Q: What does r2SCAN give for monoclinic Ca2P3Pa (space group No. 12)?
A: The bulk modulus B0 is 71 GPa.

Q: What does r2SCAN+rVV10 give for monoclinic F3InSn (space group No. 8)?
A: The bulk modulus B0 is 11 GPa.

Q: What does r2SCAN+rVV10 give for Ba3TaAs3O (space group Pnma)?
A: The bulk modulus B0 is 42 GPa.

Q: What does r2SCAN give for orthorhombic Cu2O2Tl (space group No. 57)?
A: The bulk modulus B0 is 41 GPa.

Task: estimate the r2SCAN result for Ba2Co3O8 (space group R-3m).
Answer: bulk modulus B0 120 GPa

Task: estimate the r2SCAN+rVV10 result for SrSn3S4 (space group Pm).
Answer: bulk modulus B0 42 GPa

Task: estimate the r2SCAN result for monoclinic Li2Mg3Si2 (space group No. 10).
Answer: bulk modulus B0 51 GPa

Q: What does r2SCAN give for CsLuCdTe3 (space group Cmcm)?
A: The bulk modulus B0 is 20 GPa.

Q: What does r2SCAN+rVV10 give for rhombohedral Bi2Ge3S6 (space group No. 160)?
A: The bulk modulus B0 is 31 GPa.

Q: What does r2SCAN+rVV10 give for monoclinic Gd5N (space group No. 12)?
A: The bulk modulus B0 is 48 GPa.

Q: What does r2SCAN give for hexagonal S2Se2VW (space group No. 187)?
A: The bulk modulus B0 is 37 GPa.

Task: estimate the r2SCAN result for cubic Ba2O6SrTe (space group No. 225).
Answer: bulk modulus B0 110 GPa

Task: estimate the r2SCAN result for orthorhombic Be3Nb2Si (space group No. 69).
Answer: bulk modulus B0 177 GPa

Task: estimate the r2SCAN result for half-Heusler AlLiSi.
Answer: bulk modulus B0 67 GPa

Task: estimate the r2SCAN+rVV10 result for Sc2Si2O7 (space group P21/m).
Answer: bulk modulus B0 132 GPa

Q: What does r2SCAN give for cubic Ge2Ni6Y3 (space group No. 229)?
A: The bulk modulus B0 is 122 GPa.

Task: estimate the r2SCAN result for monoclinic Ca3O7Si2 (space group No. 14).
Answer: bulk modulus B0 93 GPa

Q: What does r2SCAN give for Zr4NbC5 (space group R-3m)?
A: The bulk modulus B0 is 246 GPa.

Q: What does r2SCAN give for Li8Ta7WO24 (space group P1)?
A: The bulk modulus B0 is 85 GPa.

Q: What does r2SCAN give for orthorhombic CdGdNi2 (space group No. 51)?
A: The bulk modulus B0 is 92 GPa.

Task: estimate the r2SCAN result for triclinic Ag2AsO6V (space group No. 2).
Answer: bulk modulus B0 63 GPa

Q: What does r2SCAN+rVV10 give for Hg4CdS5 (space group P3m1)?
A: The bulk modulus B0 is 62 GPa.

Task: estimate the r2SCAN+rVV10 result for Cu2Ga2Te3S (space group C2).
Answer: bulk modulus B0 64 GPa

Q: What does r2SCAN+rVV10 give for trigonal BaC2CaO6 (space group No. 150)?
A: The bulk modulus B0 is 69 GPa.
In experiments on BaC2CaO6 (P321), the bulk modulus is 60 GPa (alstonite, earlier experiment).

Task: estimate the r2SCAN result for tetragonal AgAlSc2 (space group No. 123).
Answer: bulk modulus B0 85 GPa

Q: What does r2SCAN+rVV10 give for tetragonal InLa4Sb2 (space group No. 122)?
A: The bulk modulus B0 is 53 GPa.

Task: estimate the r2SCAN+U result for Ag2AlF7Ni weberite.
Answer: bulk modulus B0 88 GPa

Task: estimate the r2SCAN result for tetragonal Fe2Ni3 (space group No. 139).
Answer: bulk modulus B0 200 GPa

Task: estimate the r2SCAN result for TiOF (space group P4/mmm).
Answer: bulk modulus B0 202 GPa

Task: estimate the r2SCAN result for hexagonal ScSnZr (space group No. 194).
Answer: bulk modulus B0 96 GPa

Q: What does r2SCAN give for orthorhombic CaNi5Sb3 (space group No. 63)?
A: The bulk modulus B0 is 110 GPa.

Task: estimate the r2SCAN result for orthorhombic CoN3Th2 (space group No. 71).
Answer: bulk modulus B0 212 GPa